According to r2SCAN+rVV10+SOC, Ta3Tl (#123) (at 4.5 GPa) has a V/N of 18.2 Å³/atom. According to DFT (PBEsol), CdMg2Zn2Se5 (#160) has a V/N of 25.0 Å³/atom. According to rVV10, V4ZrS5Se5 (#156) has a V/N of 20.4 Å³/atom. According to HSE06 hybrid DFT, LiK2BiF6 (#148) has a V/N of 15.9 Å³/atom. As measured, CdP4 (P21/c) has a volume of 20.67 Å³/atom (diffraction). According to r2SCAN+D4, CdP4 (#14) has a V/N of 20.4 Å³/atom. At the r2SCAN meta-GGA level, Zr2S (#194) shows a V/N of 20.4 Å³/atom. At the rMS-RPBEl level, KSr2InBr6 (#146) shows a V/N of 42.6 Å³/atom. According to OFR2, SrS2 (Immm) has a V/N of 25.9 Å³/atom. In the lab, HfPt3 (P63/mmc) shows a volume of 15.83 Å³/atom (diffraction). At the DFT-LDA level, L12 HfPt3 shows a V/N of 15.5 Å³/atom. According to DFT (PBEsol), Y2Si (#140) has a V/N of 24.6 Å³/atom. According to HSE06 hybrid DFT, Rb2LiSb (#63) has a V/N of 39.6 Å³/atom. At the MACE-MPA-0 (machine-learned potential) level, Nb4B2SnTe (#187) (uniaxially strained by -1.2% along [11-20]) shows a V/N of 16.3 Å³/atom.